Simulation summary

| compound | space group | case | theory | remark | result | expt. |
|---|---|---|---|---|---|---|
| Pt6InSb | No. 123 | neutral indium monovacancy (V(In)), 32-atom cell, from the pure elements | MACE-MPA-0 (machine-learned potential) | - | defect formation enthalpy ΔHf 2.3 eV | - |
| Li4Zn4As3P | P-43m | - | r2SCAN | - | vL (polycrystal) 5.347 km s⁻¹; polycrystalline transverse sound velocity 3.306 km s⁻¹; Debye temperature ΘD from the average sound velocity 424.5 K | - |
| ordered GaSb0.5P0.5 | No. 115 | - | PET-OMat-S (machine-learned potential) | - | K0 56 GPa | - |
| InW3 | No. 225 | - | PBE | - | K0 232 GPa | - |
| PbCdI4 | No. 156 | neutral iodine monovacancy (V(I)) (site 1 of 4), 24-atom cell, from the pure elements | revPBE+D3(BJ) | - | defect formation enthalpy ΔHf 3.0 eV | - |
| HfAlN | No. 31 | carbon substituting for nitrogen (C(N)), 25% C | LDA | - | density of electronic states g(E) within roughly 0.4 eV on either side of the Fermi level 0.182 states/eV per atom | - |
| β-lithium aluminide | - | (110) surface plane, 11.2 Å film | PBEsol | - | vacuum work function 4.1 eV | - |
| LaSc2RuO6 | No. 146 | germanium substituting for ruthenium (Ge(Ru)), 1 in 4 | PBEsol | - | calculated largest Eg near the Fermi energy 1.385 eV; calculated occupied-unoccupied gap 0.000 eV | - |
| zinc-blende tin monocarbide | - | (110) surface plane, 7.2 Å film, hydrogen-capped | PBEsol | - | electron affinity 2.4 eV | - |
| rock-salt neodymium monosulfide | - | - | PBEsol | - | density of electronic states g(E) within roughly 0.4 eV on either side of the Fermi level 2.992 states/eV per atom; spin polarization around the Fermi energy 89.99 %; maximum local spin moment 3.308 μ_B | - |
| HfTi2TaSi8 | Pm | neutral Hf-on-Ti antisite (site 2 of 2), 24-atom cell, from the pure elements | PBEsol | - | defect formation enthalpy ΔHf 0.1 eV | - |
| NbMo3S8 | No. 25 | indium substituting for molybdenum (In(Mo)) (site 1 of 3), 1 in 6 | PBE+D3(BJ) | - | substitutional energy 5.2 eV | - |
| MnBi2S2Te2 | No. 160 | atomically thin sheet, 2 layers | LDA | doubtful | vacuum work function 4.5 eV | - |
| ZrTiSeS5 | - | atomically thin sheet | PBEsol | doubtful | VBM depth below vacuum 5.7 eV | - |
| ordered Hf0.5Zr0.5S2 | No. 12 | atomically thin sheet, 2 layers | PBE+D3(BJ) | doubtful | conduction-band effective mass 0.47 m_e | - |
| InGaAl2O6 | R3 | - | PBEsol | - | Voigt–Reuss–Hill shear modulus 97.81 GPa; E_Hill 248.3 GPa; elastic constant C11 387.4 GPa; elastic constant C12 143.7 GPa; elastic constant C13 76.75 GPa; elastic constant C33 281.8 GPa | - |
| WMo2 | I4/mmm | - | LDA | - | calculated bandgap 0.0 eV | - |
| ScGaAl2N4 | No. 99 | - | PBE | - | harmonic average of the effective mass of holes over crystal directions 0.316 m_e | - |
| Cs4TeSe5 | Cm | - | PBE | - | harmonic average of the effective mass of holes over crystal directions 2.274 m_e; ΔE_mix vs. Cc Cs2Te3 and Cc Cs2Se3 -22.29 meV atom⁻¹ | - |
| silicon(IV) oxide | No. 33 | - | Vashishta (force field) | - | mean atomic volume 14 Å3/atom | SiO2 (P3121): volume 12.58 Å³/atom (diffraction) |
| Al5In3N4P4 | No. 8 | - | PBE | - | ΔEf -0.4 eV/atom | - |
| ordered CdSe0.5Te0.5 | No. 156 | (11-20) surface plane, 13.3 Å film | PBE | - | VBM depth below vacuum 5.4 eV | - |
| Ge2TeS | P4/mmm | - | PBEsol0 | doubtful: it includes the strain energy of another functional's geometry | ΔE_mix vs. Fm-3m GeS and Fm-3m GeTe 105.5 meV atom⁻¹ | - |
| PdNiSi2 | No. 31 | (100) surface plane, 5.1 Å film | PBEsol | - | surface energy per unit area 1.7 J/m² | - |
| Fe3Sn | P63/mmc | (0001) surface, 8.5 Å film | PBE | doubtful: it includes the strain energy of another functional's geometry | surface energy per unit area 1.3 J/m² | - |
| ordered CGe0.5Si2.5 | No. 8 | (010) surface plane, 3.5 Å film | PBE | - | mean nearest-neighbour (NN) spacing 1.902 Å; geometric slab thickness excluding atomic radii 2.512 Å; minimum distance between any two atoms 1.518 Å | - |
| wurtzite CdS | P63mc | - | PBEsol | - | ΔEf -0.6 eV/atom | formation enthalpy -161.9 kJ/mol (single crystal, 298 K) |
| GeSiCSn | R3m | (11-20) surface, 5.7 Å film | PBEsol | - | density of electronic states g(E) within roughly 0.2 eV on either side of the Fermi level 0.487 states/eV per atom | - |
| lithium gallium disulfide | No. 122 | - | HSE06@PBE | - | calculated bandgap 4.0 eV | LiGaS2 (Pna21): band gap 4.15 eV |
| rock-salt caesium chloride | - | neutral hydrogen interstitial (H(i)), 32-atom cell | PBEsol0 | - | calculated largest Eg near the Fermi energy 4.779 eV; calculated occupied-unoccupied gap 4.779 eV; net spin magnetic moment per cell 1 μ_B; maximum local spin moment 0.357 μ_B | undoped CsCl (CsCl type, Pm-3m): band gap 8.3 eV (mostly low-temperature values) |
| In3P2As | No. 156 | (11-20) surface plane, 4.3 Å film | B3LYP | - | electron affinity 3.1 eV | - |
| Ti3Cu2Al2 | No. 107 | - | r2SCAN | - | a 2.865 Å; c-axis length 25.21 Å | - |